DFT results

MACE-MPA-0 (machine-learned potential) predicts that tetragonal CaBGeP [P4/nmm] has a Voigt–Reuss–Hill shear modulus of 20.96 GPa, an E_Hill of 55.91 GPa, a C11 of 85.87 GPa, a C12 of 72.50 GPa, a C13 of 26.63 GPa and a C33 of 89.72 GPa.
DFT (PBE) gives monoclinic Si₂GeO₆ [C2] an average volume per atom of 13.7 A^3/atom.
DFT (PBE) gives TaNb4N5 [R-3m] a formation energy per atom of -0.94 eV per atom.
PET-OMAD-S (machine-learned potential) gives cubic barium hydride (BaH₂) [Fm-3m] an average volume per atom of 20.2 A^3/atom. When BaH2 (Pnma) is measured, the volume is 18.54 Å³/atom (diffraction).
PET-OMat-S (machine-learned potential) predicts that orthorhombic RuCo [Cmmm] has a wavenumber of the lowest-lying optical phonon at the Brillouin zone centre (negative if imaginary) of -171.2 cm^-1.
DFT-LDA predicts that trigonal ordered In₀.₅Al₀.₅P [P3m1] has an average volume per atom of 22.3 A^3/atom.
DFT (PBE) gives orthorhombic ordered Mg₀.₅Cd₀.₅F₂ [Cmmm] a calculated density of 4.308 g/cc, a mean distance to the closest neighbouring atom of 2.061 Å, a lattice constant a of 7.051 Å, a lattice parameter b of 7.079 Å, a lattice constant c of 3.285 Å and a Cd-site bond length averaged over the 6 nearest neighbours of 2.257 Å.
HSE06 hybrid DFT predicts that rhombohedral SnSi₆Ge₇ [R3m] (+2% uniaxial strain along [0001]) has a calculated Eg (direct) of 0.571 eV.
LAK predicts that cubic ordered Zr₀.₇₅Ti₀.₂₅C [Pm-3m] (remark: doubtful: it includes the strain energy of another functional's geometry) has a formation energy per atom of -0.89 eV per atom.
LAK predicts that monoclinic Hf₂VNiSi₄ [Pm] (remark: doubtful: it includes the strain energy of another functional's geometry) has a formation energy per atom of -0.34 eV per atom.
r2SCAN meta-GGA predicts that orthorhombic ThAu [Cmcm] has an average volume per atom of 26.1 A^3/atom.
MACE-MPA-0 (machine-learned potential) predicts that monoclinic Li₂PbO₂ [C2/c] has an average volume per atom of 15.1 A^3/atom.
GLLB-SC predicts that trigonal InGa₂P₃ [P3m1] (+0.5% biaxial strain in the (0001) plane) has a calculated band gap of 1.85 eV.
r2SCAN meta-GGA gives K2Te [Fm-3m] an effective mass of electrons of 0.32 m0.
DFT (PBE) predicts that Cd7Si [P4/mmm] has a wavenumber of the lowest-lying optical phonon at the Brillouin zone centre (negative if imaginary) of 40.22 cm^-1.
PET-OMat-S (machine-learned potential) predicts that monoclinic Ga₃SbSeTe₅ [Cm] has an average volume per atom of 31.6 A^3/atom.
DFT (PBE) predicts that cubic silver (Ag) [Fm-3m] has an average band velocity magnitude at EF of 13.88 10⁵ m/s, a Voigt–Reuss–Hill shear modulus of 27.92 GPa, an E_Hill of 76.11 GPa, a C11 of 112.8 GPa, a C12 of 82.70 GPa and a C44 of 42.17 GPa. In experiments on it, the shear modulus is 29 GPa (fcc), the Young's modulus is 76 GPa (fcc, 293 K), the C11 is 122 GPa (cubic, 298 K), the C12 is 90 GPa (fcc, single crystal) and the C44 is 46.5 GPa (single crystal, 300 K).
DFT (PBEsol) gives monoclinic ordered Ta₀.₅Nb₀.₅B [P2₁/m] (P21/m order with 40% unlike pairs) a N(E) within ~0.4 eV of EF of 0.219 states/eV per atom and an energy relative to the Amm2 ordering of 1.108 meV per atom.
DFT (PBE) gives monoclinic La₂Mn₃Ir₃Ge₄ [P2/m] (+1.5% biaxial strain in the (001) plane) a N(E) within ~0.4 eV of EF of 0.644 states/eV per atom, a spin polarisation in the vicinity of the Fermi level of -37.88 % and a maximum local spin moment of 2.638 μ_B.
DFT (PBE) predicts that Ti2CN [Pmm2] (+1.2% biaxial strain in the (100) plane) has a calculated band gap of 0.00 eV.
DFT (PBEsol) gives orthorhombic PtAu [Imma] (remark: doubtful) an energy relative to the R-3m ordering of 28.36 meV per atom.
SevenNet-l3i5 (machine-learned potential) predicts that RhCoIr2 [C2/m] (remark: not the ground state) has a formation energy per atom of 0.01 eV per atom.
Stillinger-Weber (force field) gives wurtzite HgTe [P63mc] (started as Cmc21) a C44 of 13.02 GPa, an energy relative to wurtzite of 0.00 meV per atom, a Poisson's ratio (Voigt–Reuss–Hill average) of 0.347, a polycrystalline longitudinal elastic wave velocity vl of 2.759 km s⁻¹, an isotropic aggregate VS of 1.336 km s⁻¹ and a Debye characteristic temperature from elastic data of 138.4 K. Experimentally, HgTe (F-43m) has a Poisson's ratio of 0.35 (290 K, Hill average from single-crystal stiffnesses), a longitudinal speed of sound of 2.76 km/s (298 K) and a Debye temperature of 147.5 K (calorimetric, limit T to 0 K).
DFT-LDA predicts that orthorhombic ordered Ga₀.₇₅Al₀.₂₅P [Amm2] (at 1.5 GPa) has a hole effective mass (harmonic mean over directions) of 0.239 m0.
PBE+D3(BJ) gives Zr2SeTe3 [P-3m1] (P-3m1 order with 20% unlike pairs) a N(E) within ~0.4 eV of EF of 0.461 states/eV per atom and an energy difference ΔE with respect to the P3m1 arrangement having 20% dissimilar-atom pairs of -0.224 meV per atom.
DFT (PBE) predicts that rhombohedral In₂CTe [R3m] (-1% biaxial strain in the (0001) plane) (remark: without LO-TO splitting) has a highest-frequency Γ mode without LO–TO splitting of 476 cm^-1.
PBE+D3(BJ) predicts that rhombohedral BiInSe₂Te [R3m] has a wavenumber of the lowest-lying optical phonon at the Brillouin zone centre (negative if imaginary) of 44.08 cm^-1.
DFT (PBE) gives a 2D form of Sn₂Ge₂Se₅S₃ (-1.2% biaxial strain in its plane) (remark: doubtful) an ionization potential (IP) of 5.72 eV.
DFT (PBEsol) gives monoclinic RuNi₃Ge₄ [Pm] (+1.2% uniaxial strain along [001]) an average volume per atom of 13.6 A^3/atom.
EAM (force field) predicts that hexagonal Co₂AlNi [P-6m2] (remark: doubtful: it relaxed to a cell whose proportions differ from the given one's by over 8%) has a wavenumber of the lowest-lying optical phonon at the Brillouin zone centre (negative if imaginary) of 87.32 cm^-1.
MACE-MPA-0 (machine-learned potential) predicts that rhombohedral Li₂PtOsO₆ [R-3] has a bulk modulus K of 138 GPa.
DFT (PBE) gives tetragonal Pb₂FeNbO₆ [P4/mmm] (on the lattice of Ba2FeNbO6) a calculated band gap of 0.00 eV. When unstrained PbFe0.5Nb0.5O3 (perovskite, Cm) is measured, the band gap is 2.55 eV (powder, UV-Vis spectroscopy).